Formula  Symmetry  System  Functional  Result  observed
orthorhombic Ba4 Cr6 Mo1 O16  Fmm2, orthorhombic  -  PBE+U  lattice constant a 14.21 Å; lattice constant b 14.24 Å; lattice constant c 10.41 Å  -
orthorhombic Al3 Ga1 Sb4  Pmm2, orthorhombic  -  PBEsol  lattice constant a 4.512 Å; lattice constant b 5.854 Å; lattice constant c 8.434 Å; density 4.754 g/cm³; mean distance to the nearest neighbour 2.701 Å  -
orthorhombic Os2 Re1 Si2 Y1  Cmmm, orthorhombic  -  PBE  lattice constant a 5.572 Å; lattice constant b 9.254 Å; lattice constant c 3.843 Å; density 11.93 g/cm³; mean distance to the nearest neighbour 2.574 Å; shortest distance from Os to its first shell of neighbours 2.478 Å  -
monoclinic HfO2  P21/c  -  PBEsol  lattice constant a 5.075 Å; lattice constant b 5.154 Å; lattice constant c 5.249 Å; density 10.33 g/cm³; mean distance to the nearest neighbour 2.062 Å; β of the conventional cell 99.57 °  a = 5.117, b = 5.175, c = 5.291 Å (on the paper's own axes), density = 10.3 g/cm³ (monoclinic, powder)
orthorhombic Ag1 Cu1 O4  Imma, orthorhombic  +2% uniaxial strain along [010]  PBE  lattice constant a 5.572 Å; lattice constant b 6.288 Å; lattice constant c 9.315 Å; density 4.790 g/cm³; mean distance to the nearest neighbour 1.960 Å; shortest distance from O to its first shell of neighbours 1.886 Å  -
SrInCrO4  Pnma  -  PBE+U  lattice constant a 7.679 Å; lattice constant b 5.858 Å; lattice constant c 10.12 Å  -
orthorhombic O7 Ta1 Y3  Cmcm, orthorhombic  -2% biaxial strain in the (001) plane  PBE  lattice constant a 7.305 Å; lattice constant b 10.34 Å; lattice constant c 7.621 Å; density 6.459 g/cm³; mean distance to the nearest neighbour 2.088 Å; shortest distance from Y to its first shell of neighbours 2.177 Å  -
trigonal Co1 Cu1 Pt1  P3m1, trigonal  +1.6% biaxial strain in the (0001) plane  PBEsol  lattice constant a 2.681 Å; lattice constant c 6.215 Å; density 13.63 g/cm³; mean distance to the nearest neighbour 2.527 Å; shortest distance from Pt to its first shell of neighbours 2.601 Å; longest distance from Pt to its first shell of neighbours 2.681 Å  -
rhombohedral C3 Ge1 Si4  R3m, rhombohedral  -  rev-vdW-DF2  lattice constant a 3.048 Å; lattice constant c 39.56 Å; density 3.458 g/cm³; mean distance to the nearest neighbour 1.957 Å  -
monoclinic As2 Ga1 In3 P2  Cm, monoclinic  -0.5% uniaxial strain along [010]  r2SCAN  lattice constant a 13.81 Å; lattice constant b 4.144 Å; lattice constant c 7.244 Å; density 5.087 g/cm³; mean distance to the nearest neighbour 2.484 Å; shortest distance from In to its first shell of neighbours 2.547 Å  -
trigonal In1 N2 Y1  P-3m1, trigonal  -  r2SCAN  lattice constant a 3.398 Å; lattice constant c 16.40 Å; density 7.042 g/cm³; mean distance to the nearest neighbour 2.385 Å  -
hexagonal Mo1 S2 Te2 W1  P-6m2, hexagonal  at 2 GPa  PBE+D3(BJ)  lattice constant a 3.280 Å; lattice constant c 12.69 Å; density 8.414 g/cm³; mean distance to the nearest neighbour 2.555 Å; shortest distance from Mo to its first shell of neighbours 2.677 Å; longest distance from Mo to its first shell of neighbours 2.677 Å  -